We ran HSE06 on the (0001) surface of RuCu2Al6 (P-3m1) (10.2 Å film) and found that its calculated band gap is 0.00 eV.
We ran HSE06 on an Ag₄Sn(1 0 1) slab (#87) (film thickness 3.5 Å) and found that its calculated band gap is 0.00 eV.
When the (110) surface of Ba2Ca3Ag2 (C2/m) (12.6 Å film) is calculated with rev-vdW-DF2, the calculated band gap is 0.00 eV.
We ran LDA on a sheet of ordered Hf₀.₇₅Ti₀.₂₅S₀.₅Se₁.₅ (#5) (1 ML) and found that its calculated band gap is 0.18 eV.
We ran HISS on ClSbSe (#12) and found that its calculated band gap is 1.77 eV.
We ran HSE06 on a Hf₂PdSi₂(1 0 0) slab (#71) (film thickness 3.8 Å) and found that its calculated band gap is 0.00 eV.
When the (110) surface of WMoGe4 (P4/mmm) (11.7 Å film) is calculated with HSE06, the calculated band gap is 0.00 eV.
When Ge₃Mn₅ (#229) is calculated with optB86b-vdW+SOC, the calculated band gap is 0.00 eV. Experimentally, Ge3Mn5 (P63/mcm) has a band gap of 0 eV (metallic, no gap).
We ran r²SCAN on a (100) film of AsBa₂MgSb (around 10 Å in thickness, indices relative to the ordered structure's axes, outermost Ba exchanged for Sr) and found that its calculated band gap is 1.06 eV.
When a PSr₂(1 1 0) slab (#227) (film thickness 11.0 Å) is calculated with optB88-vdW, the calculated band gap is 0.00 eV.
We ran HSE06 on the (010) surface of KSr2RuO5 (Immm) (9.1 Å film) (remark: not the ground state; doubtful: the smearing may have much effect on the result) and found that its calculated band gap is 0.00 eV.
When a N₆Sc₅Zr(0 1 0) slab (#12) (film thickness 14.3 Å) is calculated with r²SCAN, the calculated band gap is 0.00 eV.
When a (11-20) film of BaGe₂YZn₂ (around 8 Å in thickness, indices relative to the ordered structure's axes, outermost Zn exchanged for Hg) is calculated with HSE06, the calculated band gap is 0.00 eV.
When PtNi3Si4 (P21/m) is calculated with PBEsol, the calculated band gap is 0.00 eV.
We ran HSE06 on a CeRuSi₃(1 0 0) slab (#107) (film thickness 10.4 Å) and found that its calculated band gap is 0.00 eV. Experiment gives bulk CeRuSi3 (I4mm) a band gap of 0 eV (a metal, no gap).
We ran r2SCAN+D4 on a BeSeTe₃Zn₃(0 1 0) slab (#8) (film thickness 10.3 Å) and found that its calculated band gap is 2.29 eV.
When Ag₅Pt (#6) is calculated with r²SCAN, the calculated band gap is 0.00 eV.
When a sheet of TaMo2Se6 (Cm) (2 layers) is calculated with HSE06+D3(BJ), the calculated band gap is 0.00 eV.
When a BiCu₃Sn₂(101̄0) slab (#194) (film thickness 3.6 Å) is calculated with HSE06, the calculated band gap is 0.00 eV.
We ran GW (G₀W₀@r2SCAN) on Ca₂SnTe₃ (#164) and found that its calculated band gap is 1.90 eV.
When ordered Hf₀.₂₅Zr₀.₇₅IrSn (#6) is calculated with PBEsol, the calculated band gap is 0.00 eV.
When a (010) film of GeMoPt₂Si₂ (around 9 Å in thickness, indices relative to the ordered structure's axes, outermost Si exchanged for Ni) is calculated with HSE12s, the calculated band gap is 0.00 eV.
We ran PBEsol on the (100) surface of Cu2CdSiS4 (I-42m) (5.4 Å film) and found that its calculated band gap is 0.97 eV. In the lab, bulk Cu2CdSiS4 (orthorhombic, Pmn21) shows a band gap of 2.45 eV.
When an Ir₅TaW₄(1 1 0) slab (#123) (film thickness 3.9 Å) is calculated with HSE06, the calculated band gap is 0.00 eV.
We ran LDA on Be₂MgSe₃ (#9) and found that its calculated band gap is 2.53 eV.
We ran LDA on a BaMg₂Sn₂(1 0 0) slab (#129) (film thickness 9.7 Å) and found that its calculated band gap is 0.00 eV.
We ran PBEsol on an AuLa₃S₆(1 1 0) slab (#2) (film thickness 3.6 Å) and found that its calculated band gap is 1.02 eV.
When a Sc₂Zn₂Zr₃(112̄0) slab (#160) (film thickness 4.8 Å) is calculated with r2SCAN+SOC, the calculated band gap is 0.00 eV.
We ran r²SCAN on the (11-20) surface of Ca2Cu2PAs (P-6m2) (6.1 Å film) and found that its calculated band gap is 0.67 eV.
We ran HSE06 on MgPb₄SSe₂Te₂ (#107) and found that its calculated band gap is 0.87 eV.
We ran r²SCAN on the (100) surface of ZrAu3 (Pmmn) (9.6 Å film) and found that its calculated band gap is 0.00 eV.
When an ordered Ta₀.₂Nb₀.₈Mn(1 0 1) slab (#123) (film thickness 5.9 Å) is calculated with HSE06, the calculated band gap is 0.00 eV.